DFT results

## KEuTa2O6 (Fm-3m)
r²SCAN results
largest site-resolved magnetic moment: 6.82 Bohr magnetons
volume magnetization μ0M: 0.64 T
magnitude of the spin polarisation P at the Fermi energy: 11 %
magnetic energy difference ΔE = E_other − EFM (lowest-energy other order): 1 meV per magnetic atom

## LiInSe2 (P-3m1)
HSEsol results
theoretical Eg (direct): 2.50 eV
crystal density: 5.54 g/cm^3
decomposition energy (negative if stable): 59 meV atom⁻¹
experimental value: LiInSe2 (Pna21): band gap 2.86 eV; LiInSe2 (orthorhombic, Pna21): density 4.47 g/cm³

## CrF2 (P21/c), double counting: following, kelvin: 600
PBEsol+DMFT at 600 K, paramagnetic results
gap in the paramagnetic DMFT spectral function: 3.7 eV
max. long-lived local moment mz (DMFT, PM phase): 3.9 Bohr magnetons
largest equal-time local moment along one axis in DMFT: 3.95 Bohr magnetons

## NaCrSi2O6 (C2/c)
r²SCAN results
remark: the magnetic order is undecided
largest site-resolved magnetic moment: 2.40 Bohr magnetons
volume magnetization μ0M: 0.33 T
magnetic energy difference ΔE = E_other − EFM (lowest-energy other order): 0.0 meV per magnetic atom
experimental value: ordered moment 2.3 μB (for Cr)

## Mg2InTaO6 (R3)
r²SCAN results
ΔEf: -2.77 eV atom⁻¹

## Ti3V3BP2 (P-62m)
r²SCAN results
compression modulus: 188 GPa

## Ga3SbTe3 (Cm)
HSE results
theoretical Eg (direct): 1.05 eV

## LuTi2Se4 (C2/m)
r²SCAN results
net magnetization: 0.00 μB per atom

## KNdRh6B2 (Fm-3m)
the learned potential PET-OMat, at its own relaxed structure and not DFT's results
MLIP-relaxed volume: 15.41 Å3/atom
formation energy from a machine learning potential at its own optimized geometries: -0.185 eV atom⁻¹
formation energy with respect to competing phases, with relaxations and energies from the same ML interatomic potential: 254 meV atom⁻¹

## KCrBr3 (Pnma)
HSE results
atomic volume: 30.3 Å3/atom

## K3AuO (Cmcm)
HSE results
theoretical electronic band gap: 1.64 eV

## AgNiCl4 (P1)
r2SCAN+U results
ΔEf: -0.75 eV atom⁻¹

## MoMnP (P21/m)
r²SCAN results
crystal density: 7.46 g/cm^3
decomposition energy (negative if stable): 59 meV atom⁻¹
E_coh per atom: 4.54 eV atom⁻¹
electronic DOS g(EF): 0.47 per eV per atom

## TlReOCl5 (Cc)
r2SCAN+rVV10 results
decomposition energy (negative if stable): 21 meV atom⁻¹

## SrSiF6 (F-43m)
r²SCAN results
ion-clamped dielectric constant (r²SCAN): 1.91

## ThCo2 (Cmmm)
r²SCAN results
net magnetization: 0.00 μB per atom

## CaSm2BeO5 (Pmc21)
HSE results
remark: 4f levels left out
theoretical Eg (direct): 5.67 eV

## 1T-MnO2 (P-3m1), compare: structure
GGA-PBEsol results
band gap calculated with the PBEsol functional: 0.78 eV
experimental value: MnO2 (pyrolusite, P42/mnm): band gap 0.25 eV

## LiGaSiS4 (I-4)
HSEsol results
theoretical electronic band gap: 4.06 eV
experimental value: LiGaSiS4 (monoclinic): band gap 4.11 eV (single crystal)

## RbYCl4 (P2/c)
r2SCAN0 results
theoretical electronic band gap: 7.56 eV

## KSi2BO6 (R3)
DD-r2SCANH results
theoretical electronic band gap: 9.06 eV

## Li3B2C6 (P6/mmm)
GGA-PBE results
theoretical electronic band gap: 0.00 eV

## Fe7Rh2Pd3 (P-4m2)
r²SCAN results
net magnetization: 1.97 μB per atom

## BeWO4 (P3121)
r²SCAN results
crystal density: 4.88 g/cm^3
decomposition energy (negative if stable): 41 meV atom⁻¹
E_coh per atom: 6.35 eV atom⁻¹